DFT results

Compound & Space group & Case & Functional & Remark & Highest optical phonon frequency at Γ [1/cm] & experimental value \\
\hline
MgYPt2 & Fm-3m & - & PBEsol & without LO-TO splitting & 246 & - \\
As1 Ge1 Ru2 Sr1 & I4mm & +3% biaxial strain in the (001) plane, other dimensions held & HSE06 & without LO-TO splitting & 259 & - \\
Al1 Br6 Cs2 Na1 & Fm$\bar{3}$m & - & PBEsol & without LO-TO splitting & 287 & - \\
H2HgF4 & C2/m & at 6 GPa & optB88-vdW & without LO-TO splitting & 1756 & - \\
CaMnSi2O6 & R-3 & -3% uniaxial strain along [11-20] & rigid-ion Morse (force field) & without LO-TO splitting & 930 & - \\
Hg2 Se4 Te1 Zn3 & R3m & at 6 GPa & MACE-MPA-0 (machine-learned potential) & without LO-TO splitting & 238 & - \\
O6 Ru2 Sr1 & P$\bar{3}$1m & - & r2SCAN & without LO-TO splitting & 669 & highest zone-centre phonon 632.5 cm⁻¹ (layered hexagonal, Ru honeycomb, powder, 300 K, polarized Raman) \\
PtSi & Pm-3m & on the lattice of RuSi & HSE06 & without LO-TO splitting & 235 & - \\
SrF2 & Pnma & - & LDA & without LO-TO splitting & 389 & SrF2 (fluorite, Fm-3m): highest zone-centre phonon 383 cm⁻¹ (300 K) \\
Ge3 Se1 Te2 & P3m1 & -1.2% biaxial strain in the (0001) plane & r2SCAN & without LO-TO splitting & 200 & - \\
ordered PbSi$_{0.25}$Ge$_{0.75}$ & P3m1 & -0.75% biaxial strain in the (10-10) plane & r2SCAN & without LO-TO splitting & 336 & - \\
Al2 Ga1 N3 & Imm2 & -2% biaxial strain in the (001) plane & PBEsol & without LO-TO splitting & 735 & - \\
Bi3AsSe6 & R3m & +2% biaxial strain in the (0001) plane & rVV10 & without LO-TO splitting & 182 & - \\
Hg2 Mg2 S1 Se1 Te2 & Cmm2 & - & PET-OMAD-S (machine-learned potential) & without LO-TO splitting & 322 & - \\
Ir2 Ni1 Zr1 & P4/mmm & - & LDA & without LO-TO splitting & 238 & - \\
Pd3MgO6 & Cmmm & - & PBEsol & without LO-TO splitting & 723 & - \\
ordered In$_{0.5}$Al$_{0.5}$N & P3m1 & - & PBEsol & without LO-TO splitting & 707 & - \\
reidite (ZrSiO4) & I41/a & +0.8% biaxial strain in the (001) plane & HSE06 & without LO-TO splitting & 881 & unstrained ZrSiO4 (I41/a): highest zone-centre phonon 887 cm⁻¹ (298 K, Raman) \\
Hf1 In1 Rh1 Ru1 & F$\bar{4}$3m & - & WC & without LO-TO splitting & 198 & - \\
Pb6 S5 & C2/m & - & PBEsol & without LO-TO splitting & 229 & - \\
Be1 Cd4 Te5 & R3m & - & PBEsol & without LO-TO splitting & 461 & - \\
Cd1 Na2 Sn1 Te4 & I$\bar{4}$ & - & r2SCAN & without LO-TO splitting & 185 & - \\
Al1 B4 Mo1 & P6/mmm & -1.6% uniaxial strain along [1-100] & PET-OMat-S (machine-learned potential) & without LO-TO splitting & 991 & - \\
Bi6 Ga5 In1 & P3m1 & - & optPBE-vdW & doubtful: differences from other cells or methods may come from unequal k-meshes, smearings or other settings; without LO-TO splitting & 165 & - \\
ordered GaP$_{0.75}$As$_{0.25}$ & P$\bar{4}$3m & - & r2SCAN & without LO-TO splitting & 359 & - \\
rhombohedral S & - & - & SevenNet-l3i5+D3(BJ) (machine-learned potential) & doubtful: it relaxed to a cell whose proportions differ from the given one's by over 8%; without LO-TO splitting & 477 & highest zone-centre phonon 471 cm⁻¹ (183 K, Raman) \\
Ag2 S2 Sr1 & I4$_{1}$/amd & +1% uniaxial strain along [110] & HSE06 & without LO-TO splitting & 340 & - \\
Cs1 F6 Li1 Zn1 & P312 & on the lattice of CsLiHgF6 & r2SCAN & without LO-TO splitting & 461 & - \\
F3 Li2 Rb1 & I4/mmm & - & PET-MAD-S 1.6+D3(BJ) (machine-learned potential) & without LO-TO splitting & 480 & - \\
Al4 C4 Si1 & P6$_{3}$mc & +0.75% biaxial strain in the (0001) plane & PET-OMAD-S (machine-learned potential) & without LO-TO splitting & 865 & - \\
C1 N4 Ta3 V2 & P3m1 & - & PBEsol & without LO-TO splitting & 706 & - \\
BiInS3 & P21/m & +0.8% biaxial strain in the (010) plane & PBEsol & without LO-TO splitting & 289 & - \\